Simulation summary

optB88-vdW predicts that Zr2SeS [Ama2] (remark: doubtful: it includes the strain energy of another functional's geometry) has an E − E(Imma ordering) of -10.36 meV/atom.
r2SCAN gives Ni4Al3 [I4/mmm] a formation energy from the elements of -0.41 eV/atom.
r2SCAN gives LiPtNiGa [F-43m] a lowest q = 0 optical phonon frequency ν_opt (minus sign if imaginary) of 149.9 cm^-1.
SevenNet-0 (machine-learned potential) gives Li2Ga2SiS6 [Cc] a V/N of 21.5 Å³ per atom.
PBEsol gives Mg3ZnSn2Si2O12 [P1] a theoretical smallest direct gap of 2.422 eV.
MACE-MPA-0 (machine-learned potential) predicts that Ti6IrCo [I4/mmm] has a formation energy from the elements of -0.36 eV/atom.
MACE-MPA-0 (machine-learned potential) gives CdPd5Zn2 [P4/mmm] a VRH shear modulus G of 43.58 GPa, a Young's modulus (Voigt–Reuss–Hill average) of 117.5 GPa, a highest zone-center phonon frequency of the computed cell of 208.4 cm^-1, an E − E(I4/mmm ordering) of -26.18 meV/atom, a polycrystalline Poisson's ratio ν (Hill average) of 0.349 and a polycrystalline P-wave velocity of 4.267 km/s.
SevenNet-l3i5 (machine-learned potential) predicts that Sr2UZnO6 [Fm-3m] has a VRH shear modulus G of 42.35 GPa, a Young's modulus (Voigt–Reuss–Hill average) of 113.0 GPa, an elastic stiffness coefficient c11 of 172.8 GPa, an elastic stiffness coefficient c12 of 83.49 GPa, an elastic stiffness coefficient c44 of 40.89 GPa and a polycrystalline Poisson's ratio ν (Hill average) of 0.334.
PBEsol gives Li5PS [P4/mmm] a formation energy from the elements of -0.95 eV/atom.
PBEsol gives Cs2ReCl6 (cesium hexachlororhenate) [Fm-3m] a formation energy from the elements of -1.39 eV/atom.
optB86b-vdW predicts that CO2 (carbon dioxide) [P4_2/mnm] has an elastic stiffness coefficient c33 of 14.60 GPa, an elastic stiffness coefficient c44 of 8.56 GPa and a polycrystalline Poisson's ratio ν (Hill average) of 0.314. In the lab, CO2 (Pa-3) shows a Poisson's ratio of 0.26 (80 K).
BEEF-vdW gives Sc3RhCo2 [I4/mmm] (at p = 3 GPa) a net magnetization of 0.05 μB/atom.
optB86b-vdW gives TiFeCoSi [P4222] (remark: doubtful: it includes the strain energy of another functional's geometry) an E − E(F-43m ordering) of 142.8 meV/atom.
PET-OMat-S (machine-learned potential) predicts that Fe3Mn [P2/m] has a lowest q = 0 optical phonon frequency ν_opt (minus sign if imaginary) of 158.5 cm^-1.
PBEsol predicts that TiSi (titanium monosilicide) [P2_13] has a V/N of 14.9 Å³ per atom.
PBEsol gives Li2BaNb2O7 [I4/mmm] a formation energy from the elements of -2.79 eV/atom.
PBEsol predicts that YbPd2Pt [P4/mmm] (biaxially strained by -0.8% in the (001) plane) has a D(E) averaged from about 0.2 eV below to about 0.2 eV above EF of 0.961 states/eV per atom, a mean magnitude of the group velocity on the Fermi surface of 3.471 10⁵ m/s, an energy relative to the unstrained structure of 1.171 meV/atom and an average in-plane stress (σxx + σyy)/2 (tensile > 0) of -1.415 GPa.
LDA predicts that Ru3Ni2Al5 [P2/m] has a D(E) averaged from about 0.2 eV below to about 0.2 eV above EF of 0.226 states/eV per atom.
r2SCAN predicts that V10NbW [C2/m] (ordered, space group C2/m) has a V/N of 13.9 Å³ per atom.
r2SCAN-L predicts that MgHg2Be2Te5 [R3m] (at p = 4 GPa) has a theoretical electronic band gap of 1.01 eV.
PET-OMat-S (machine-learned potential) predicts that DyAgCu4 [F-43m] (biaxially strained by -2% in the (111) plane) has an energy relative to the unstrained structure of 5.739 meV/atom and an average in-plane stress (σxx + σyy)/2 (tensile > 0) of -3.188 GPa.
PBEsol+D3 gives SrO [Pm-3m] (at 5 GPa) a mh* (harmonic average over directions) of 0.657 mₑ.
HSE06+D3 predicts that C7H5P [Pc] (+1% strain applied along the [010] axis) has a V/N of 12.5 Å³ per atom.
PBEsol predicts that Fe3Si (triiron silicide) [Fm-3m] (-3% strain applied along the [111] axis) has a D(E) averaged from about 0.2 eV below to about 0.2 eV above EF of 0.956 states/eV per atom, a mean magnitude of the group velocity on the Fermi surface of 1.875 10⁵ m/s, an electron spin polarization in an energy window around EF of 23.34 %, a largest local spin magnetic moment μ_spin of 2.442 μB and a σ_uniaxial (tensile > 0) of -13.82 GPa. In the lab, unstrained Fe3Si (Fm-3m) shows an ordered moment of 1.2 μB (for Fe).
r2SCAN predicts that YNi2Ga [P6_3/mmc] (biaxially strained by -4.5% in the (0001) plane, cell otherwise fixed) has a D(E) averaged from about 0.2 eV below to about 0.2 eV above EF of 0.561 states/eV per atom, an energy relative to the unstrained structure of 71.50 meV/atom and an average in-plane stress (σxx + σyy)/2 (tensile > 0) of -16.81 GPa.
rVV10 gives SiCl2F3I [Cmce] an electron band mass of 1.33 mₑ.
r2SCAN+D3(BJ) predicts that C4H5BrN2O [P-1] (at p = 4 GPa) has a lowest q = 0 optical phonon frequency ν_opt (minus sign if imaginary) of 52.63 cm^-1.
AM05 predicts that InTaNi2 [P4/mmm] (remark: without LO-TO splitting) has a top zone-centre optical mode of 217 cm^-1.
PBEsol predicts that VMo2Si3C6 [P3m1] (+3% strain along [1-100], no Poisson relaxation) has a theoretical electronic band gap of 0.00 eV.
PET-OMat-S (machine-learned potential) gives NaYCo4O8 [F-43m] (-3% biaxial strain in the (001) plane) a V/N of 10.5 Å³ per atom.
PET-OMat-S (machine-learned potential) predicts that Sr2Zn4Ga3Sn [P-4m2] (biaxially strained by +2.4% in the (110) plane, cell otherwise fixed) has an energy relative to the unstrained structure of 8.297 meV/atom and an average in-plane stress (σxx + σyy)/2 (tensile > 0) of 2.394 GPa.
HSE06 predicts that Pb8Cd2SeS5Te4 [Cm] has a theoretical smallest direct gap of 0.992 eV.